First-principles data

TlBiO3 [R3c] was studied in r²SCAN, where its net magnetization equals 0.00 μ_B/atom.
ZnBe2Te3 [Cc] was studied in HSE06 with spin-orbit coupling, on the junction's k-mesh, where its calculated energy gap Eg of the crystal forming the junction (spin-orbit interaction included) equals 2.39 eV.
Zr5Cd3 [P4/mmm] was studied in r²SCAN, where its modulus of elasticity in shear equals 37 GPa and its modulus of elasticity equals 97 GPa.
Within r²SCAN+U, Y2VO5 [C2/c] (remark: the magnetic order is undecided) is found to have a largest local moment of 0.71 μ_B, a spontaneous magnetization of 0.10 T and a magnetic energy difference ΔE = E_other − EFM (lowest-energy other order) of 0.0 meV per magnetic atom.
Within HSE06, of the electrons alone, at long wavelengths, Li2ZrTeO6 [R3] is found to have a birefringence δ of 0.036 and a refraction index of 1.936.
Within Boltzmann equation in r²SCAN, SrCu2O2 [I41/amd] is found to have a proportion of κL due to wave-like phonon tunnelling at 300 K (Boltzmann equation, r2SCAN) of 13.31 %, a r2SCAN anisotropy ratio (max/min) of the lattice thermal conductivity κL at 300 K of 1.09, a smallest principal value of the lattice thermal conductivity tensor at 300 K calculated with the r²SCAN functional of 2.45 W/m-K, a r2SCAN average phonon linewidth-to-frequency ratio at 300 K of 5.6 % and a BTE-calculated mean phonon thermal conductivity κph at 300 K using the r²SCAN functional of 2.52 W/m-K.
Within an optimally tuned hybrid with spin-orbit coupling, Rb2Mg2Te3 [C2/c] is found to have a calculated energy band gap of 3.76 eV.
Sr3CaO4 [Pm-3m] was studied in r²SCAN, of the electrons alone, at long wavelengths, where its birefringence δ equals 0.000 and its refraction index equals 1.878.
Within HSE06, without spin-orbit coupling, Ho2S3 [Pnma] (remark: 4f levels left out) is found to have a calculated bandgap of the photodiode absorber of 1.17 eV.
PbTaS2 [P-6m2] was studied in a learned potential, harmonic, on a structure that the potential relaxed and DFT didn't, where its MLIP-predicted lowest ω_opt(Γ) (< 0 if imaginary) equals -23 cm-1, its ML-potential frequency of the top Gamma-point phonon excluding the LO shift equals 376 cm-1, its lowest cell-doubling zone-boundary phonon frequency (MLIP, imaginary modes shown as negative) equals -16 cm-1, its most negative phonon frequency (MLIP, 0 if no imaginary modes) equals -23 cm-1 and its highest phonon frequency from a machine-learned interatomic potential equals 376 cm-1.
Ag2ZnGeTe4 [I-4] (start: r²SCAN) was studied in GW (G₀W₀@r²SCAN), where its calculated energy band gap equals 0.85 eV.
Within perturbation theory (r²SCAN), half-Heusler ScNiSb [F-43m] is found to have an ε∞ (AMSET input) of 16.6.
Within r²SCAN, ε-Fe5Al8 is found to have a modulus of elasticity in shear of 55 GPa and a modulus of elasticity of 145 GPa.
Within r²SCAN, Hf2Zn [I4/mmm] is found to have a heat of formation of -0.20 eV/atom.
CaMg3(CO3)4 [R32] was studied in an optimally tuned hybrid (PBE-based), where its calculated difference between the minimum direct gap and the fundamental gap with the optimally tuned hybrid functional equals 0.01 eV, its optimally tuned αSR equals 37.5 % and its Wannier spread Ω of the orbital used for tuning equals 1.45 Å².
Within r²SCAN, CaMg4Ir [Cmcm] is found to have a net magnetization of 0.00 μ_B/atom.
SnGeO4 [P3121] was studied in r²SCAN, where its modulus of elasticity in shear equals 12 GPa and its modulus of elasticity equals 31 GPa.
zinc-blende GaAs [F-43m] was studied in G₀W₀@HSE06 with spin-orbit coupling, where its E_inv (G0W0, negative for inverted bands) equals 1.63 eV and its G₀W₀ margin of the topological class equals 1.63 eV.
Ba3La4O9 [R3] was studied in r²SCAN, where its ε∞ (r2SCAN) equals 3.96.
Pb2IClF2 [P4mm] was studied in DD-r²SCANH with spin-orbit coupling, where its DD-r2SCANH minimum direct gap minus fundamental gap equals 0.24 eV.
Within HSE, hexagonal Li2O2 (remark: without LO-TO splitting) is found to have a highest-frequency Γ mode without LO–TO splitting of 908 cm-1. When it is measured, the highest zone-centre phonon is 790 cm⁻¹ (powder, Raman).
Ta2Nb3Mo2 [R-3m] was studied in Eliashberg theory (on r²SCAN's linear response, with PBEsol's spin-orbit correction), where its r2SCAN electronic specific heat coefficient γ, including any spin-orbit correction equals 27.19 mJ/(mol K²), its anisotropic Eliashberg Tc with the r2SCAN functional (incl. SOC correction, if any) equals 4.2 K, its electron-phonon coupling constant equals 0.66, its isotropic Eliashberg Tc equals 3.9 K, its relative width of the superconducting gap distribution on the Fermi surface in r2SCAN, with any spin-orbit coupling correction equals 39 % and its r2SCAN London penetration depth λL in the clean limit, including any SOC correction equals 42 nm.
Within Meep, on r²SCAN, SnGe [F-43m] is found to have a photomask dense-line image contrast of 92.1 % and a mask's best-focus shift between two pitches of 16.3 nm.
Within HSE, HgCd2S3 [Imm2] is found to have a calculated direct band gap of 1.48 eV and a calculated band-gap energy (incl. SOC) of 1.47 eV.
CaCu6O8 [Fm-3m] was studied in r²SCAN+U, where its volume per atom equals 12.9 A^3/atom.
Pd6HgTe2 [I-4m2] was studied in r²SCAN, where its Allen-Dynes logarithmic average frequency ωln calculated with the r2SCAN functional equals 5.6 meV, its clean-limit London penetration depth (r2SCAN) equals 65 nm, its coherence length ξ of the defect-free superconductor calculated with the r2SCAN functional equals 345 nm, its r2SCAN superconducting gap anisotropy on the Fermi surface equals 70 % and its λep⟨(ħω)²⟩ with the r²SCAN functional equals 56 meV².
Within HSE, Mg4Te3S [P-4m2] is found to have a calculated energy band gap of 2.99 eV.
Within r²SCAN, La3Mo2N6 [I4/mmm] is found to have a mass density of 7.19 g cm⁻³, a signed distance to the hull of all other phases (positive above) of 53 meV/atom, an E_coh of 5.96 eV/atom and an electronic density of states at the Fermi level N(EF) of 0.38 per eV per atom.
Within r²SCAN+rVV10, La2Y2O [P4/mmm] is found to have a mass density of 5.91 g cm⁻³, a signed distance to the hull of all other phases (positive above) of 49 meV/atom, an E_coh of 5.26 eV/atom and an electronic density of states at the Fermi level N(EF) of 0.72 per eV per atom.
Lu2SiI2 [R-3m] was studied in HSE, where its calculated direct band gap equals 1.04 eV.
Tl3P11 [Cm] was studied in r²SCAN, where its modulus of elasticity in shear equals 10 GPa and its modulus of elasticity equals 26 GPa.
Within r²SCAN+U, Li3Mn3Ti2O10 [P-1] is found to have a volume per atom of 10.3 A^3/atom.